Computed values

crystal & symmetry & case & experiment & method & remark & result \\
\hline
Zn2TiPbO6 & R3 & - & - & PBEsol & - & conduction-band effective mass 0.38 mₑ \\
ZnAg2GeS4 & Pc & - & - & PET-OMAD-S+D3(BJ) (machine-learned potential) & without LO-TO splitting & highest Γ-point phonon frequency 391 cm^-1 \\
TiPt$_2$Ga & P6$_3$/mmc & - & - & HSE06 & - & density of electronic states g(E) within roughly 0.2 eV on either side of the Fermi level 0.331 states/eV per atom; isotropic shear modulus μ (Hill approximation) 59.94 GPa; Young's modulus (Voigt–Reuss–Hill average) 163.7 GPa; elastic stiffness c11 318.5 GPa; elastic stiffness c12 156.7 GPa; elastic stiffness c13 134.4 GPa \\
RuPt$_3$ & Pm$\bar{3}$m & - & - & PBEsol & - & crystallographic density D$_x$ 19.54 g cm⁻³; average nearest-neighbour interatomic distance 2.742 Å; lattice constant a 3.878 Å; average distance from Pt to its 12 nearest neighbors 2.742 Å; average distance from Ru to its 12 nearest neighbors 2.742 Å \\
BaBeGeO$_4$ & Cm & - & - & SevenNet-0+D3(BJ) (machine-learned potential) & - & volume 14.6 Å³/atom \\
Li$_2$Sr$_2$PAs & P$\bar{6}$m2 & - & - & r²SCAN & - & crystallographic density D$_x$ 3.553 g cm⁻³; average nearest-neighbour interatomic distance 2.786 Å; lattice constant a 4.426 Å; lattice constant c 8.127 Å; ⟨d⟩ from the Sr site to its 12 NNs 3.265 Å \\
Ca3CoC4 & C2/m & +1% biaxial strain in the (100) plane, other dimensions held & - & PBEsol & - & lowest zone-centre optic mode frequency (negative when imaginary) 73.59 cm^-1 \\
o-hafnia & Pca2$_1$ & ε$_{biax}$ = -2% in the (001) plane & unstrained HfO2 (monoclinic, P21/c): smallest direct gap = 5.61 eV (powder, 300 K, diffuse reflectance) & HSE06 & - & calculated lowest direct bandgap 6.141 eV \\